Simulation summary

According to DFT-PBE, La2Rh3Ni2C4 (space group Fmmm) has a lattice constant a of 5.235 Å, a lattice constant b of 10.37 Å and a lattice constant c of 10.72 Å.

According to DFT-PBE, Hf3TiO8 (space group P-43m) has a lattice constant a of 5.069 Å, a density of 9.068 g/cm³ and a mean distance to the nearest neighbour of 2.004 Å.

At the DFT-PBEsol level, cubic O3SrTi shows a lattice constant a of 3.896 Å, a density of 5.153 g/cm³, a mean distance to the nearest neighbour of 2.109 Å, a shortest distance from Sr to its first shell of neighbours of 2.755 Å and a longest distance from Sr to its first shell of neighbours of 2.755 Å. Experimentally, it has a = 3.9 Å (cubic) and a density of 5.116 g/cm³ (cubic, single crystal, 293 K).

At the DFT-PBEsol level, AlVN2H (space group P-6m2) (+1% biaxial strain in the (0001) plane) shows a lattice constant a of 2.937 Å, a lattice constant c of 5.993 Å, a density of 3.965 g/cm³, a mean distance to the nearest neighbour of 1.830 Å, a shortest distance from V to its first shell of neighbours of 2.042 Å and a longest distance from V to its first shell of neighbours of 2.042 Å.

At the DFT-PBEsol level, As3Ga5P2 (space group R3m) shows a lattice constant a of 3.938 Å, a lattice constant c of 48.24 Å, a density of 4.885 g/cm³ and a mean distance to the nearest neighbour of 2.391 Å.

At the DFT (LDA) level, IrPd3 (space group P-6m2) (at 6 GPa) shows a lattice constant a of 2.691 Å, a lattice constant c of 17.65 Å, a density of 15.35 g/cm³, a mean distance to the nearest neighbour of 2.684 Å, a shortest distance from Pd to its first shell of neighbours of 2.678 Å and a longest distance from Pd to its first shell of neighbours of 2.715 Å.

According to PBE+D3(BJ), the hafnium zirconium titanium sulfide Hf2ZrTiS8 (space group P2/m) has a lattice constant a of 6.161 Å, a lattice constant b of 3.560 Å, a lattice constant c of 11.37 Å, a density of 5.012 g/cm³, a mean distance to the nearest neighbour of 2.498 Å and a β of the conventional cell of 90.05 °.

At the DFT (LDA) level, C3GeSi3Sn (space group Pm) (-1.6% biaxial strain parallel to (010)) shows a lattice constant a of 5.541 Å, a lattice constant b of 3.342 Å, a lattice constant c of 5.762 Å, a density of 4.850 g/cm³, a mean distance to the nearest neighbour of 1.952 Å and a shortest distance from Ge to its first shell of neighbours of 2.251 Å.

According to PBE+D3(BJ), HfPtS4 (space group P2/m) (-1.5% uniaxial strain along [100]) has a lattice constant a of 5.549 Å, a lattice constant b of 3.595 Å, a lattice constant c of 5.876 Å, a density of 7.115 g/cm³, a mean distance to the nearest neighbour of 2.441 Å and a shortest distance from Pt to its first shell of neighbours of 2.414 Å.

At the DFT-PBEsol level, Ge3Ni8Si5 (space group Pm) (-1.5% biaxial strain parallel to (001)) shows a lattice constant a of 5.144 Å, a lattice constant b of 3.306 Å, a lattice constant c of 11.40 Å, a density of 7.093 g/cm³, a mean distance to the nearest neighbour of 2.275 Å and a shortest distance from Si to its first shell of neighbours of 2.251 Å.

According to DFT-PBEsol, BaO6RuSrZr (space group Pmmm) has a lattice constant a of 4.036 Å, a lattice constant b of 5.714 Å, a lattice constant c of 5.754 Å, a density of 6.422 g/cm³ and a mean distance to the nearest neighbour of 2.166 Å.

At the DFT-PBE level, HfNbTi2O8 (space group Pmmm) (+2% biaxial strain in the (100) plane) shows a lattice constant a of 3.034 Å, a lattice constant b of 6.812 Å, a lattice constant c of 6.913 Å, a density of 5.755 g/cm³, a mean distance to the nearest neighbour of 2.027 Å and a shortest distance from Hf to its first shell of neighbours of 2.054 Å.

According to DFT-PBE, FeB-type HfSi (ε_[100] = +1%, uniaxial) has a lattice constant a of 6.967 Å, a lattice constant b of 3.776 Å, a lattice constant c of 5.237 Å, a density of 9.961 g/cm³, a mean distance to the nearest neighbour of 2.587 Å and a shortest distance from Hf to its first shell of neighbours of 2.707 Å. As measured, HfSi (Pnma) has a = 6.889, b = 3.772, c = 5.223 Å (diffraction, on the paper's own axes). As measured, unstrained HfSi (FeB type, Pnma) has a density of 10.27 g/cm³.

At the DFT-r2SCAN level, the tantalum niobium oxide TaNbO5 (space group Pmc21) (-1.5% biaxial strain parallel to (001)) shows a lattice constant a of 3.504 Å, a lattice constant b of 11.88 Å, a lattice constant c of 5.625 Å, a density of 5.016 g/cm³, a mean distance to the nearest neighbour of 1.853 Å and a shortest distance from Ta to its first shell of neighbours of 1.820 Å.

According to PBE+D3(BJ), Cd2Hg2Cl3I5 (space group Pmm2) (+1% biaxial strain in the (001) plane) has a lattice constant a of 4.353 Å, a lattice constant b of 4.431 Å, a lattice constant c of 21.97 Å, a density of 5.357 g/cm³, a mean distance to the nearest neighbour of 2.705 Å and a shortest distance from Cd to its first shell of neighbours of 2.523 Å.

According to DFT-PBEsol, TiMn2 intermetallic (space group P63/mmc) (-2% biaxial strain parallel to (0001)) has a lattice constant a of 4.579 Å, a lattice constant c of 7.877 Å, a density of 7.325 g/cm³, a mean distance to the nearest neighbour of 2.407 Å, a shortest distance from Ti to its first shell of neighbours of 2.691 Å and a longest distance from Ti to its first shell of neighbours of 2.937 Å. Measurements on unstrained TiMn2 (C14, P63/mmc) find a = 4.825, c = 7.917 Å.

According to DFT-r2SCAN, VTaNbC3 (space group C2/m) (C2/m order with 67% unlike pairs) has a lattice constant a of 15.96 Å, a lattice constant b of 3.103 Å, a lattice constant c of 5.391 Å, a density of 9.532 g/cm³, a mean distance to the nearest neighbour of 2.139 Å and a β of the conventional cell of 109.6 °.

According to DFT (LDA), the magnesium zinc selenide MgZnSe2 (space group P63mc) has a lattice constant a of 4.042 Å, a lattice constant c of 13.29 Å, a density of 4.373 g/cm³, a mean distance to the nearest neighbour of 2.448 Å, a shortest distance from Mg to its first shell of neighbours of 2.503 Å and a longest distance from Mg to its first shell of neighbours of 2.554 Å.

According to DFT-PBEsol, PdZnPb8 intermetallic (space group C222) (+2.4% biaxial strain parallel to (010)) has a lattice constant a of 6.860 Å, a lattice constant b of 11.81 Å, a lattice constant c of 6.880 Å, a density of 10.90 g/cm³, a mean distance to the nearest neighbour of 2.900 Å and a shortest distance from Pb to its first shell of neighbours of 2.865 Å.

At the rev-vdW-DF2 level, the tantalum molybdenum sulfide TaMoS4 (space group P-6m2) (-0.75% biaxial strain parallel to (0001)) shows a lattice constant a of 3.222 Å, a lattice constant c of 12.27 Å, a density of 6.100 g/cm³, a mean distance to the nearest neighbour of 2.438 Å, a shortest distance from Ta to its first shell of neighbours of 2.454 Å and a longest distance from Ta to its first shell of neighbours of 2.454 Å.

According to PBE+D3(BJ), TaW2MoS8 (space group P3m1) has a lattice constant a of 3.190 Å, a lattice constant c of 24.09 Å, a density of 7.049 g/cm³ and a mean distance to the nearest neighbour of 2.420 Å.

According to DFT-r2SCAN, the lanthanum cobalt boride LaCo2B2 (space group I4/mmm) (-0.8% biaxial strain parallel to (001)) has a lattice constant a of 3.554 Å, a lattice constant c of 10.33 Å, a density of 7.088 g/cm³, a mean distance to the nearest neighbour of 2.185 Å, a shortest distance from La to its first shell of neighbours of 3.055 Å and a longest distance from La to its first shell of neighbours of 3.554 Å. When unstrained LaCo2B2 (I4/mmm) is measured, a = 3.611, c = 10.205 Å (300 K, synchrotron powder XRD).

According to DFT-r2SCAN, monoclinic P2W (ε_[001] = -1.2%, uniaxial) has a lattice constant a of 8.489 Å, a lattice constant b of 3.203 Å, a lattice constant c of 7.385 Å, a density of 9.292 g/cm³, a mean distance to the nearest neighbour of 2.380 Å and a shortest distance from W to its first shell of neighbours of 2.449 Å. Measurements on P2W (alpha, monoclinic OsGe2-type, C2/m) find a = 8.49, b = 3.162, c = 7.456 Å (single crystal, single-crystal X-ray diffraction, on the paper's own axes). Measurements on unstrained P2W (α, C2/m) find a density of 9.3 g/cm³.

According to DFT-PBEsol, Hg3S5SeZn3 (space group P3m1) has a lattice constant a of 3.971 Å, a lattice constant c of 19.97 Å, a density of 6.313 g/cm³ and a mean distance to the nearest neighbour of 2.405 Å.

According to DFT-PBEsol, a sheet of FeCrO4 (-3% uniaxial strain in its plane, at right angles to a shortest lattice vector) has a lattice constant a of 2.866 Å, a lattice constant b of 4.778 Å, a mean distance to the nearest neighbour of 1.873 Å, a height between the outermost atoms of 1.926 Å, a shortest distance from Fe to its first shell of neighbours of 1.866 Å and a longest distance from Fe to its first shell of neighbours of 1.881 Å.

At the DFT-PBE level, K2PbSiTe4 (space group C2/m) (-0.75% biaxial strain in the (001) plane) shows a lattice constant a of 16.71 Å, a lattice constant b of 4.184 Å, a lattice constant c of 7.949 Å, a density of 5.038 g/cm³, a mean distance to the nearest neighbour of 3.035 Å and a shortest distance from Te to its first shell of neighbours of 2.785 Å.

According to DFT-PBE, the hafnium tungsten oxide HfWO4 (space group Pmn21) (pressure: 2 GPa) has a lattice constant a of 3.022 Å, a lattice constant b of 9.790 Å, a lattice constant c of 4.890 Å, a density of 9.786 g/cm³, a mean distance to the nearest neighbour of 2.015 Å and a mean distance from the W site to its 6 nearest neighbours of 2.054 Å.

At the PBE+U level, AgNiMnO4 (space group Imma) shows a lattice constant a of 5.933 Å, a lattice constant b of 6.307 Å and a lattice constant c of 8.682 Å.

At the PBE+D3(BJ) level, the copper indium iodide CuInI4 (space group P-3m1) shows a lattice constant a of 4.084 Å, a lattice constant c of 26.08 Å, a density of 6.045 g/cm³ and a mean distance to the nearest neighbour of 2.931 Å.

According to PBE+U, Gd2ReC2 (space group Pnma) has a lattice constant a of 6.639 Å, a lattice constant b of 5.209 Å and a lattice constant c of 10.00 Å.

According to PBE+U, Gd4CuSn8 intermetallic (space group Pmm2) has a lattice constant a of 4.395 Å, a lattice constant b of 4.444 Å and a lattice constant c of 17.37 Å.

According to DFT-PBEsol, the niobium molybdenum oxide NbMoO5 (space group Amm2) has a lattice constant a of 3.795 Å, a lattice constant b of 3.833 Å, a lattice constant c of 12.86 Å, a density of 4.772 g/cm³, a mean distance to the nearest neighbour of 1.896 Å and a shortest distance from Nb to its first shell of neighbours of 1.819 Å.